compound & symmetry & case & functional & remark & result & measured \\
\hline
SnCSi6 & #111 & - & B3PW91 & - & computed minimum direct energy gap 0.983 eV & - \\
Rb2Sn2O5 & #123 & +1.2% uniaxial deformation along [100] & SevenNet-0 (machine-learned potential) & - & E(ε) − E(0) 0.474 meV/atom; axial stress under uniaxial loading (tensile positive) 0.787 GPa & - \\
Hf2GeSiO8 & Cmm2 & - & DFT-LDA & doubtful: it includes the strain energy of another functional's geometry & E_form -3.13 eV/atom & - \\
CaPbZrTiO6 & #99 & - & MACE-MPA-0 (machine-learned potential) & without LO-TO splitting & maximum zone-center phonon frequency (no LO-TO splitting) 851 cm⁻¹ & - \\
YBr3 & #12 & - & PBE+D3(BJ) & - & average Br-site bond length (2 nearest neighbors) 2.794 Å & - \\
D019 V3Sn & #194 & pressure: 8 GPa & DFT (PBEsol) & - & cell volume per atom 14.3 Å^3/atom & V3Sn (P63/mmc) at ambient pressure: volume = 15.99 Å³/atom (diffraction) \\
GaN & R-3m & - & DFT (PBE) & - & mass density 5.629 g/cc; average nearest-neighbor distance 1.765 Å; a 3.193 Å; c-axis length 16.79 Å; minimum Ga–neighbor distance d_min 2.010 Å & GaN (wurtzite, P63mc): density = 6.15 g/cm³ (300 K) \\
LaTaO4 & #36 & biaxially strained by -1.2% in the (001) plane & MACE-MPA-0 (machine-learned potential) & - & E(ε) − E(0) 2.627 meV/atom; mean in-plane stress σ_∥ (positive = tensile) -2.510 GPa & - \\
rock-salt TiN & #225 & pressure: 12 GPa & r2SCAN+rVV10 & - & DOS at E_F 0.390 states/eV per atom; average electron speed at the Fermi level 7.657 10⁵ m/s & - \\
Ga4Al2P3As3 & #156 & - & SevenNet-l3i5 (machine-learned potential) & without LO-TO splitting & maximum zone-center phonon frequency (no LO-TO splitting) 385 cm⁻¹ & - \\
PtCo3Ge2Si2 & #6 & pressure: 3 GPa & r2SCAN meta-GGA & doubtful: the average over energy may be far from the value at the Fermi level itself, and can even change the other way & DOS near E_F (about ±0.2 eV) 0.342 states/eV per atom & - \\
MgGeN2 & P3m1 & - & GW (G0W0@PBE) & - & computed minimum direct energy gap 0.792 eV & MgGeN2 (Pna21): band gap = 4.28 eV (film, optical transmittance) \\
CaTiO3 & #38 & - & DFT (PBEsol) & - & computed band gap E_g 2.31 eV & CaTiO3 (orthorhombic perovskite, Pnma): band gap = 3.62 eV (powder, 300 K, UV-vis diffuse reflectance) \\
Tl3NbS2Se2 & #42 & - & DFT (PBEsol) & - & computed band gap E_g 1.52 eV & - \\
RuCoAl2 & P4/mmm & +1% uniaxial strain along [110] & PET-OMat-S (machine-learned potential) & - & cell volume per atom 12.7 Å^3/atom & - \\
BaPbTeSe & R3m & +1% uniaxial strain along [0001] & DFT (PBE) & - & computed band gap E_g 1.61 eV & - \\
Cd2HgZnTe4 & #156 & 40% unlike-species pairs, P3m1 ordering & Stillinger-Weber (force field) & - & cell volume per atom 32.4 Å^3/atom & - \\
K3S2O & #143 & biaxially strained by +1.6% in the (0001) plane & DFT (PBE) & - & cell volume per atom 27.8 Å^3/atom & - \\
GaBSb2 & #156 & - & DFT (PBE) & - & DOS near E_F (about ±0.2 eV) 0.095 states/eV per atom & - \\
SnGe3SSe3 & Pm & - & GLLB-SC & - & directional harmonic mean hole mass ⟨1/m_h*⟩⁻¹ 0.338 m_0 & - \\
Cu2InAlO4 & #187 & pressure: 2 GPa & DFT (PBEsol) & - & a 3.049 Å; c-axis length 23.05 Å; mass density 5.956 g/cc; average nearest-neighbor distance 1.888 Å; shortest In nearest-neighbour distance 2.126 Å; longest In bond length in the first coordination shell 2.126 Å & - \\
RbLaS2 & #166 & +1.6% uniaxial deformation along [0001] & HSE06@PBE & - & computed minimum direct energy gap 3.799 eV & - \\
Pb2SnTiS6 & #6 & - & rVV10 & - & cell volume per atom 26.1 Å^3/atom & - \\
PbGe3 & #8 & same cell size and shape as SnGe3 & DFT (PBEsol) & - & average nearest-neighbor distance 2.499 Å; average Pb-site bond length (4 nearest neighbors) 2.765 Å & - \\
AgHgAsS3 & #9 & (001) plane strained biaxially by -4.5%, remaining dimensions unchanged & LAK & - & effective mass of electrons 0.79 m_0 & - \\
SnPbSi6 & R3m & - & GFN1-xTB (tight binding) & without LO-TO splitting & maximum zone-center phonon frequency (no LO-TO splitting) 441 cm⁻¹ & - \\
ordered Ta0.5Nb0.5P & #25 & - & MACE-MPA-0 (machine-learned potential) & - & bulk elastic modulus 190 GPa & - \\
In4Ga2Sb3As3 & #115 & +3% uniaxial deformation along [110] & PET-OMAD-S (machine-learned potential) & - & E(ε) − E(0) 3.444 meV/atom; axial stress under uniaxial loading (tensile positive) 1.292 GPa & - \\
Mn2FePtCu4 & #25 & - & DFT (PBEsol) & - & E_form 0.06 eV/atom & - \\
MgMnSn2H6 & #38 & - & DFT (PBE) & - & mass density 4.416 g/cc; average nearest-neighbor distance 1.703 Å; a 5.448 Å; b 3.212 Å; c-axis length 13.87 Å; average Mn-site bond length (4 nearest neighbors) 1.698 Å & - \\
HfNbV2O8 & C2/m & +2.4% biaxial strain in the (100) plane, other dimensions held & RPBE & - & magnetic moment per atom 0.25 μB/atom & - \\
Eu2PdIn8 & #123 & - & PBE+U & - & largest local spin magnetic moment μ_spin 6.730 Bohr magnetons & - \\